PBEsol predicts that the Nb-Pt compound Nb5Pt (C2/m) has a calculated density of 10.69 g/cm^3, a mean nearest-neighbour distance of 2.790 Å, an a-axis lattice constant of 10.10 Å, a b lattice parameter of 3.355 Å, a c-axis lattice parameter of 6.369 Å and an angle between the a and c axes of the conventional cell of 108.3 deg. MACE-MPA-0 (machine-learned potential) predicts that the W-Pd compound WPd8 (I4/mmm) (+3.6% shear strain between [100] and [001]) has an energy relative to the unstrained structure of 5.882 meV per atom and a shear component of the stress tensor of 3.407 GPa. MACE-MPA-0 (machine-learned potential) gives marcasite FeS2 (remark: without LO-TO splitting) a top zone-centre optical mode of 396 cm-1. As measured, it has a highest zone-centre phonon of 455 cm⁻¹ (Raman scattering). HSE06 predicts that SnCdSeTe (P6_3mc) has a CBM effective mass of 0.12 m_0. PET-OMat-S (machine-learned potential) gives the U-Zr compound U2Zr (P6/mmm) a volume per atom of 21.0 Å^3/atom. r²SCAN+rVV10 gives Ca2MnCl6 (R-3) an E_form of -2.38 eV per atom. vdW-DF-C09 predicts that InMnGaCl6 (P312) (spins ferromagnetic) has a largest local spin magnetic moment μ_spin of 4.442 μ_B. PBEsol gives the niobium molybdenum oxide Nb2MoO8 (Cmm2) a calculated direct gap Eg,dir of 1.707 eV. r2SCAN gives the potassium nickel chloride K2NiCl4 (I4/mmm) a magnetic moment per atom of 0.29 μB per atom. r²SCAN+D3(BJ) predicts that C12H11Cl3CoN6 (P-1) (at 2 GPa) has a calculated VBM–CBM gap of 1.97 eV. PET-OMat-S+D3(BJ) (machine-learned potential) predicts that CuHg2InS4 (Cm) has a volume per atom of 23.3 Å^3/atom. mBEEF gives the V-Co compound V7Co (Pm-3) (on the lattice of Ta7Co) a D(E) averaged from about 0.2 eV below to about 0.2 eV above EF of 1.635 states/eV per atom. PET-MAD-S 1.6 (machine-learned potential) predicts that the tin zinc antimonide Sn2ZnSb2 (P3m1) (remark: without LO-TO splitting) has a top zone-centre optical mode of 190 cm-1. SevenNet-0 (machine-learned potential) gives Ti4Ru2Fe4Ir2Zn3Ga (Fmm2) (at 6 GPa) a volume per atom of 13.1 Å^3/atom. PET-OMat-S (machine-learned potential) predicts that ordered MnSe0.5Te0.5 (Pmmn) (+1% biaxial strain in the (001) plane) (remark: not the ground state) has a volume per atom of 22.1 Å^3/atom. vdW-DF2 gives HgPb3Se2Te2 (Cmmm) a volume per atom of 35.0 Å^3/atom. r2SCAN predicts that the magnesium cadmium mercury telluride MgCdHgTe3 (C222_1) has an E_form of -0.60 eV per atom. PBEsol gives the barium tungsten indium oxide Ba2WInO6 (Fm-3m) a longitudinal acoustic velocity (polycrystalline average) of 5.721 km s⁻¹, a transverse elastic wave velocity in the polycrystal of 3.078 km s⁻¹ and a θD^el of 424.9 K. rSCAN gives the bismuth nickel fluoride BiNi2F9 (P321) a calculated VBM–CBM gap of 0.00 eV. rVV10 predicts that the Ba-Ca-Pb compound BaCaPb (P4/nmm) has a volume per atom of 40.2 Å^3/atom. LDA gives an atomically thin sheet of MoSSe (remark: doubtful) an E_vac − E_CBM of 4.51 eV. HSE06 predicts that FrCs3H4O4 (P1) (P1 order with 40% unlike pairs) has a volume per atom of 19.8 Å^3/atom. HSE06 predicts that Zr2FeIr2CoAl2 (P-4m2) (+0.5% uniaxial strain along [001]) has a calculated VBM–CBM gap of 0.00 eV. rVV10 predicts that C5H9NO3S (P1) (at 1.5 GPa) has a volume per atom of 8.5 Å^3/atom. Measurements on C5H9NO3S (P1) at ambient pressure find a volume of 9.70 Å³/atom (298 K, diffraction).